DFT results

[DFT-LDA] ZrReSi in P-62m: near-Fermi-level density of states (DOS, window half-width ≈ 0.2 eV) = 0.286 states/eV per atom
[r2SCAN meta-GGA] SnIn2ZnN4 in I-4: minimum optical phonon frequency ω_min at the Γ point (imaginary modes negative) = 128.3 cm^-1, lattice thermal conductivity perpendicular to the c axis at 300 K = 47.84 W m⁻¹ K⁻¹
[GGA-PBEsol] Bi3Ir4Hf4Sb in P-43m: B0 = 154 GPa
[GGA-PBEsol] Zn4Al in C2/m: minimum optical phonon frequency ω_min at the Γ point (imaginary modes negative) = 95.39 cm^-1, λe-ph = 0.544, 300 K electron mean free path = 12.11 nm
[r2SCAN meta-GGA] Cu3P in Pm-3m (remark: without LO-TO splitting): highest optical phonon frequency at Γ = 440 cm^-1
[PET-OMAD-S (machine-learned potential)] CdAg2GeTe2Se2 in C2, -0.75% equibiaxial strain in (100): average volume per atom = 28 Å³/atom
[r2SCAN meta-GGA] Mg5CaAs4 in P-3m1, -4.5% equibiaxial strain in (10-10): minimum optical phonon frequency ω_min at the Γ point (imaginary modes negative) = 72.34 cm^-1
[r2SCAN meta-GGA] Au2GeSSe2 in Imm2: mass density = 7.517 g/cm³, mean nearest-neighbor separation = 2.407 Å, unit-cell parameter a = 4.096 Å, b-axis length = 12.19 Å, lattice parameter c = 5.811 Å, average distance from the Au site to its 4 nearest neighbors = 2.606 Å
[r2SCAN+rVV10] BeSrSbH in P3m1, uniaxial ε_[0001] = +3%, ε⊥ = 0: strain-induced change in total energy = 4.249 meV atom⁻¹, uniaxial tensile stress (negative in compression) = 2.416 GPa
[r2SCAN meta-GGA] ordered Hf0.75Ti0.25O2 in C2/m, -2.4% equibiaxial strain in (001): average volume per atom = 12 Å³/atom
[r2SCAN meta-GGA] YLi2O6I in R-3, external pressure of 4 GPa: unit-cell parameter a = 5.080 Å, lattice parameter c = 15.01 Å, mass density = 4.836 g/cm³, mean nearest-neighbor separation = 1.917 Å, shortest Li nearest-neighbour distance = 1.926 Å, longest Li–neighbour distance in the first coordination sphere = 1.926 Å
[r2SCAN meta-GGA] Zn3CaSeTe3 in R3m, external pressure of 6 GPa: unit-cell parameter a = 4.219 Å, lattice parameter c = 42.35 Å, mass density = 5.325 g/cm³, mean nearest-neighbor separation = 2.537 Å, shortest Te nearest-neighbour distance = 2.559 Å, longest Te–neighbour distance in the first coordination sphere = 2.586 Å
[MS-B86bl] AlAgZr2 in P4/mmm, uniaxial [110] strain of +1.5%: calculated Eg = 0.0 eV
[r2SCAN meta-GGA] MoV3Si2Ge2 in Pmm2: calculated Eg = 0.0 eV
[DFT-LDA] Ru2TbB2 in I4/mmm: near-Fermi-level density of states (DOS, window half-width ≈ 0.2 eV) = 2.030 states/eV per atom, spin polarisation near the Fermi level = -73.46 %, highest spin moment of any atom = 5.905 μ_B
[PBEsol+SOC] Ti2Au3Ag in P4mm: near-Fermi-level density of states (DOS, window half-width ≈ 0.2 eV) = 0.619 states/eV per atom, highest spin moment of any atom = 0.295 μ_B, largest orbital moment magnitude on any atom = 0.042 μ_B
[GGA-PBEsol] Au3AgLi4O4 in C2/m (remark: doubtful): relative permittivity εr (electronic contribution, averaged over directions) = 8.742, polarization-averaged long-wavelength refractive index = 2.957
[GGA-PBEsol] HfWSi in Pnma: formation energy from the elements = -0.7 eV per atom
[GGA-PBEsol] TaBa2NO3 in Cmcm: arithmetic mean of the Voigt and Reuss shear moduli = 59.65 GPa, isotropic Young's modulus in the Voigt–Reuss–Hill (VRH) scheme = 153.6 GPa, Poisson's ratio (Hill) = 0.287, speed of sound (longitudinal, polycrystalline) = 5.094 km s⁻¹, transverse elastic wave velocity in the polycrystal = 2.784 km s⁻¹
[GGA-PBEsol] TaN in Cmcm: average volume per atom = 11 Å³/atom; vs expt.: TaN (P6/mmm): volume = 11.28 Å³/atom (diffraction)
[HSE06 hybrid DFT] CuZnBa2P2 in P-6m2 (remark: without LO-TO splitting): highest optical phonon frequency at Γ = 289 cm^-1
[r2SCAN+rVV10] V2Ag3Zn in P4/mmm, on the lattice of V2Pt3Zn: near-Fermi-level density of states (DOS, window half-width ≈ 0.2 eV) = 0.854 states/eV per atom
[GGA-PBEsol] PdTeSe in P21/m: λe-ph = 0.453, 300 K electron mean free path = 7.350 nm
[MS-PBEl] TiNbMoGa in Cmm2: average volume per atom = 16 Å³/atom